First-principles data

Q: What does r2SCAN give for calcium monophosphide in Fm-3m, cubic?
A: The volume is 25.1 Å³ per atom.

Task: estimate the HSE06 result for Cu2SiP2 in I-42d, tetragonal.
Answer: volume 15.9 Å³ per atom

Q: What does r2SCAN give for Cu2Ge in P-62m, hexagonal?
A: The volume is 13.9 Å³ per atom.

Q: What does r2SCAN+rVV10 give for TaAsS in Immm, orthorhombic?
A: The volume is 17.4 Å³ per atom.

Q: What does HSE06 give for La3YO6 in Ia-3?
A: The volume is 17.4 Å³ per atom.

Task: estimate the r2SCAN result for Zn2GeON2 in I-4m2, tetragonal.
Answer: volume 11.4 Å³ per atom

Task: estimate the r2SCAN+rVV10 result for KAcO2 in P21/c, monoclinic.
Answer: volume 19.3 Å³ per atom

Task: estimate the r2SCAN+rVV10 result for K2CaHgSbAs in Pmc21, orthorhombic.
Answer: volume 28.8 Å³ per atom

Q: What does r2SCAN give for NaSrCl4 in I41/amd, tetragonal?
A: The volume is 27.0 Å³ per atom.

Q: What does PBEsol give for SrTaN2 in R-3m, rhombohedral?
A: The volume is 12.9 Å³ per atom.

Task: estimate the r2SCAN result for LiHoMgWN4 in P21/c, monoclinic.
Answer: volume 13.4 Å³ per atom

Experimentally, MgMoO4 (C2/m) has a volume of 13.23 Å³/atom (293 K, diffraction).
Task: estimate the r2SCAN result for magnesium molybdate in R-3c, rhombohedral.
Answer: volume 14.9 Å³ per atom